Calculated properties

r²SCAN run on D022 tantalum trialuminide finished: mean atomic volume = 15.6 Å³/atom; vs experimental value: volume 15.75 Å³/atom (293 K, diffraction)
PBEsol run on GaAlSb2 (P-4m2) finished: mean atomic volume = 29.0 Å³/atom
PBE run on Mo (molybdenum) (Im-3m) finished: mean atomic volume = 15.8 Å³/atom; vs experimental value: volume 15.57 Å³/atom (diffraction)
PBEsol run on Cu3Au-type PtCu3 finished: E_form = -0.13 eV atom⁻¹; vs experimental value: formation enthalpy -43.2 kJ/mol